Calculated properties

compound	symmetry	case	observed	method	remark	result
(010)-oriented monoclinic TlHfS2F surface	P2_1/m	12.7-Å-thick slab	-	HISS+SOC	-	ionization potential 6.41 eV
1T-platinum disulphide	P-3m1	cadmium-on-platinum substitution (CdPt), 1 out of 9	undoped PtS2 (P-3m1): band gap 0.95 eV	r2SCAN+rVV10	-	calculated largest gap near EF 0.393 eV; calculated occupied-unoccupied gap 0.000 eV
(110)-oriented monoclinic Ca3IrSn3 surface	C2/m	8.4-Å-thick slab	-	vdW-DF2	-	density of states N(E) averaged over approximately EF ± 0.2 eV 0.458 states/eV per atom
Ru4Ir	P-6m2	Co substituting for Ru (site 4 of 5), 4.17% Co	-	LDA	-	density of states N(E) averaged over approximately EF ± 0.4 eV 0.871 states/eV per atom
tetragonal CaLa2O2	I4/mmm	-	-	PBEsol	without LO-TO splitting	maximum zone-center phonon frequency (no LO-TO splitting) 393 cm-1
(110)-oriented tetragonal FeCoZn surface	I4mm	10.1-Å-thick slab	-	HSE06	doubtful: it includes the strain energy of another functional's geometry	surface formation energy 1.68 J m-2
tetragonal MnCo5Al4	P4/mmm	neutral aluminum vacancy (VAl) (site 1 of 2), supercell of 40 atoms	-	r²SCAN	-	density of states N(E) averaged over approximately EF ± 0.4 eV 0.430 states/eV per atom; spin polarisation in the vicinity of the Fermi level 2.03 %; net spin magnetic moment per cell 21.8 μB; maximum site-projected spin moment 3.441 μB
orthorhombic Zr2CoPd3Ge3	Amm2	-	-	r²SCAN	-	mean atomic volume 16.0 Å³/atom
orthorhombic RbCu2Br3	Cmcm	neutral bromine vacancy (VBr) (5-fold site), 24-atom supercell, elemental reference states	-	HSE06	doubtful: it includes the strain energy of another functional's geometry	ΔEf 3.37 eV
TiPdAu2	Pmmn	(100) surface, 4.7 Å film	-	WC	-	calculated VBM–CBM gap 0.00 eV
hexagonal Y8Te	P-62m	neutral xenon interstitial defect (Xe_i), supercell of 27 atoms	-	PBEsol	-	density of states N(E) averaged over approximately EF ± 0.4 eV 1.179 states/eV per atom
ZrAgAl	P-62m	(10-10) surface, 5.9 Å film	-	PBEsol	-	vacuum work function 3.88 eV
monoclinic ordered Rb0.5K1.5AuP	Pm	neutral gold self-interstitial (Au_i), supercell of 32 atoms	-	r²SCAN	-	maximum host-atom displacement 0.998 Å
hexagonal SrPd3Au2	P6/mmm	neutral strontium vacancy (VSr), 36-atom supercell, elemental reference states	-	r²SCAN	-	ΔEf 4.72 eV
(110)-oriented tetragonal ordered Mg0.5Zn0.5S surface	I-42d	9.8-Å-thick slab	-	HSE06	-	calculated VBM–CBM gap 3.98 eV
trigonal Sc3Sb2S	P-3m1	neutral antisite antimony on the scandium sublattice (SbSc) (next to 6 Sb), supercell of 24 atoms	-	r²SCAN	-	density of states N(E) averaged over approximately EF ± 0.4 eV 0.331 states/eV per atom
(100)-oriented orthorhombic BaCo2Ga5 surface	Immm	4.0-Å-thick slab	-	r2SCAN+rVV10	-	vacuum work function 2.97 eV
(100)-oriented orthorhombic BaSr2Zn4 surface	Immm	6.6-Å-thick slab	-	r2SCAN+SOC	-	density of states N(E) averaged over approximately EF ± 0.2 eV 0.774 states/eV per atom
hexagonal Nb7Ru6B8	P6/m	gallium-on-boron substitution (GaB) (6-fold site), 1 out of 16	-	OFR2	-	density of states N(E) averaged over approximately EF ± 0.4 eV 0.441 states/eV per atom
Y2In4O9	Cm	-	-	r²SCAN	-	mean atomic volume 12.8 Å³/atom
Cd2Hg4S3Se3	Cm	-	-	SOGGA11-X	-	optical transition energy (median) 6.841 eV
trigonal Co4NiCu	P3m1	-	-	r²SCAN	-	ΔEf 0.01 eV atom⁻¹
(100)-oriented stannite CuZn2InS4 surface	I-42m	13.6-Å-thick slab	-	r2SCAN+D3(BJ)-ATM+SOC	-	calculated lowest direct band-gap energy E_dir 1.608 eV
(11-20)-oriented rhombohedral ordered AlP0.2Sb0.8 surface	R3m	6.4-Å-thick slab	-	HISS	-	ionization potential 5.65 eV
tetragonal LaCoGa6	P4/mmm	germanium-on-gallium substitution (GeGa) (next to 2 Co and 3 Ga), 1 out of 24	-	HISS	-	density of states N(E) averaged over approximately EF ± 0.4 eV 0.238 states/eV per atom
zircon-type gadolinium chromate(V)	-	(110) facet, 5.1-Å-thick slab	-	r²SCAN	-	maximum site-projected spin moment 6.758 μB
AgAuCuSn	-	(010) thin film, ~9 Å thick, indexed on the ordered crystal's axes, outermost Ag replaced by Ni	-	r²SCAN	-	calculated VBM–CBM gap 0.00 eV
HfO2	C2/m	-	HfO2 (P21/c): volume 11.53 Å³/atom (diffraction)	PET-OMAD-S (machine-learned potential)	-	mean atomic volume 14.3 Å³/atom
monoclinic Ta4MoRuC2N4	Cm	-	-	r²SCAN	-	mean interatomic distance between molybdenum and its 6 nearest neighbouring atoms 2.168 Å; mean interatomic distance between ruthenium and its 6 nearest neighbouring atoms 2.265 Å
tetragonal In6GaAs7	I-4m2	lead-on-indium substitution (PbIn) (site 1 of 3), 1 out of 12	-	PET-OMAD-S (machine-learned potential)	-	substitution energy E_sub 1.08 eV
arsenious oxide	-	germanium-on-arsenic substitution (GeAs) (site 2 of 2) in a sheet, 1 out of 8	-	LDA	-	net spin magnetic moment per cell 1 μB; maximum site-projected spin moment 0.192 μB
tetragonal ordered Na0.5Li0.5AlSe2	I-4	-	-	rSCAN	-	calculated VBM–CBM gap 3.51 eV